First-principles data

HgGe3Si4As2 in C2; r2SCAN+rVV10; heat of formation 0.05 eV/atom
scheelite-type hafnium silicate in I4_1/a; r²SCAN; heat of formation -3.38 eV/atom [observed: HfSiO4 (hafnon (zircon structure), I41/amd): formation enthalpy -3.5422 eV/atom (298 K, drop solution calorimetry)]
ZnAl3ZrN5 in P6_3mc; r²SCAN; heat of formation -1.40 eV/atom
TiNbB4 in P6/mmm; r²SCAN; heat of formation -0.96 eV/atom
Ca6Sn2NCl in Fm-3m; r²SCAN; heat of formation -1.18 eV/atom
KTlRe2O8 in P-1; r²SCAN; heat of formation -1.86 eV/atom
LaNiGe2Si in I4mm; r²SCAN; heat of formation -0.64 eV/atom
double perovskite BYNO; r2SCANh; heat of formation -3.41 eV/atom
Pd3Pb2Sb in P6_3/mmc; r²SCAN; heat of formation -0.33 eV/atom
LaPaO4 in R-3m; HSE06; heat of formation -3.86 eV/atom
Ag2TaNbO6 in R3; r2SCAN+rVV10; heat of formation -2.19 eV/atom
dysprosium bismuthide in Fm-3m; r2SCAN+rVV10; heat of formation -1.12 eV/atom [observed: formation enthalpy -45 kcal/mol (NaCl type)]
InGaAsP in R3m; r2SCAN+rVV10; heat of formation -0.34 eV/atom
aluminum antimonide in Cm; r2SCAN+rVV10; heat of formation -0.07 eV/atom [observed: AlSb (zincblende, F-43m): formation enthalpy -50.2 kJ/mol (300 K)]
Cu3GaTe2I2 in P-4m2; r²SCAN; heat of formation -0.27 eV/atom
Ti4Be5Si3 in Pm; r²SCAN; heat of formation -0.50 eV/atom
HfZr2C2 in R-3m; r²SCAN; heat of formation -0.88 eV/atom
Sr2Se7O16 in P1; GGA-PBEsol; heat of formation -1.23 eV/atom
CsLiBe2I3BrCl2 in P1; r2SCAN+rVV10; heat of formation -1.42 eV/atom
YSc2Zr2N5 in R-3m; r²SCAN; heat of formation -2.05 eV/atom
CaLa(O2)2F in P1; r²SCAN; heat of formation -2.61 eV/atom
Hf4Ta8BiSb2As in Pmm2; r²SCAN; heat of formation -0.30 eV/atom
Zn2AlO2N in Cmc21; r²SCAN; heat of formation -1.69 eV/atom
c-boron nitride, nonmagnetic calculation; HSE06; heat of formation -1.29 eV/atom [observed: BN (F-43m): formation enthalpy -266.9 kJ/mol (powder, 298.15 K, fluorine bomb calorimetry)]
Sm3VO7 in P2_1/c; r²SCAN; heat of formation -3.46 eV/atom
BaZn3S4 in I-42m; r²SCAN; heat of formation -1.18 eV/atom
B19 MoIr in Pmma, nonmagnetic calculation; r²SCAN; heat of formation -0.34 eV/atom
RbSbTeSe in P1; r2SCAN+rVV10; heat of formation -0.70 eV/atom
RuP4 in C2/c; r²SCAN; heat of formation -0.48 eV/atom
InSbSeS2 in Pnma; r2SCAN+rVV10; heat of formation -0.53 eV/atom
Cu3Au-type MnPd3; r²SCAN; heat of formation -0.36 eV/atom
Gd2Bi2Ti3O12 in Pc; r2SCAN+U; heat of formation -3.00 eV/atom